Calculated properties

Zr₂TaFe₆ (P-3m1, no. 164) was studied in DFT-r2SCAN, where its cell volume per atom equals 14 A^3/atom.
Within r2SCAN+U, La₂NiO₄ (P4₂/ncm, no. 138) is found to have a cell volume per atom of 14 A^3/atom. In the lab, it shows a volume of 13.51 Å³/atom (diffraction).
CoC (P-3m1) was studied in r2SCAN+rVV10, where its energy above the convex hull of competing phases equals 181 meV/atom, its crystal binding energy relative to isolated atoms equals 6.17 eV atom⁻¹ and its DOS at the Fermi level equals 0.38 per eV per atom.
HfIn (Cmcm, no. 63) (nonmagnetic calculation) was studied in DFT-r2SCAN, where its cell volume per atom equals 22 A^3/atom.
Within DFT-r2SCAN, La₅HgAs₂O (I4/mcm, no. 140) is found to have a magnetic moment of 0.0 μB per atom.
Within r2SCAN+U, ZnMn4O5 (I-4) is found to have a compression modulus of 125 GPa.
Within r2SCAN+rVV10, PdAl₂O₄ (P2₁/c, no. 14) is found to have a cell volume per atom of 10 A^3/atom.
Within DFT-r2SCAN, Nb is found to have a cell volume per atom of 18 A^3/atom. Experimentally, it has a volume of 18.56 Å³/atom (diffraction).
The (02-1) surface of LiLa3HfTiO9 (P-1) was studied in DFT-r2SCAN, where its ionisation energy equals 6.1 eV.
Mn₃AlB₄ (Pmmm, no. 47) was studied in DFT-r2SCAN, where its magnetic moment equals 0.0 μB per atom.
PbFe₂TeO₆ (Cmc2₁, no. 36) was studied in r2SCAN+U, where its cell volume per atom equals 13 A^3/atom.
AuCrTiMoO6 (P1) was studied in r2SCAN+U, where its heat of formation equals -2.0 eV atom⁻¹.
Within r2SCAN+rVV10, LaAl₃Te₆ (P-1, no. 2) is found to have a cell volume per atom of 33 A^3/atom.
Cs₄(CN)Br₃ (Aem2, no. 39) was studied in DFT-r2SCAN, where its compression modulus equals 15 GPa.
Within the learned potential PET-MAD, at its own relaxed structure and not DFT's, h-YInO₃ is found to have a V0 (MLIP-relaxed structure) of 14.02 A^3/atom, a formation energy from a machine learning potential at its own optimized geometries of -2.871 eV atom⁻¹ and a machine-learned force field energy above the hull of competing phases at MLFF-optimised geometries of 3 meV/atom. In experiments on it, the volume is 13.86 Å³/atom (diffraction).
Sr2P (R-3m) was studied in DFT-r2SCAN, where its cell volume per atom equals 42 A^3/atom.
CoZn (C222₁, no. 20) was studied in DFT-r2SCAN, where its density equals 8.43 g/cm³, its energy above the convex hull of competing phases equals 32 meV/atom, its crystal binding energy relative to isolated atoms equals 3.12 eV atom⁻¹ and its DOS at the Fermi level equals 0.49 per eV per atom.
Within DFT-r2SCAN, Mn₃PtGa₂ (P-6m2, no. 187) is found to have a heat of formation of -0.4 eV atom⁻¹.
Sr2RuNbO6 (P21/c) was studied in r2SCAN+DMFT at 600 K, paramagnetic, where its largest unscreened (instantaneous) local moment along one axis within DMFT equals 1.36 Bohr magnetons and its max. long-lived local moment mz (DMFT, PM phase) equals 0.86 Bohr magnetons.
Within DFT-HSE06, Se₄Br₂ (C2, no. 5) is found to have a computed energy band gap of 1.3 eV.
MoMn5C3 (Cm) was studied in DFT-r2SCAN, where its cell volume per atom equals 11 A^3/atom.
W₃Ru₃Cd (Pbcm, no. 57) was studied in DFT-r2SCAN, where its heat of formation equals 0.0 eV atom⁻¹.
Within DFT-r2SCAN, LiVN₂ (Pna2₁, no. 33) is found to have a density of 3.18 g/cm³ and a crystal binding energy relative to isolated atoms of 4.97 eV atom⁻¹.
Within DFT-r2SCAN, beta-KSiH₃ (Pnma, no. 62) is found to have a first-step weight loss due to H₂ release of 2.87 %.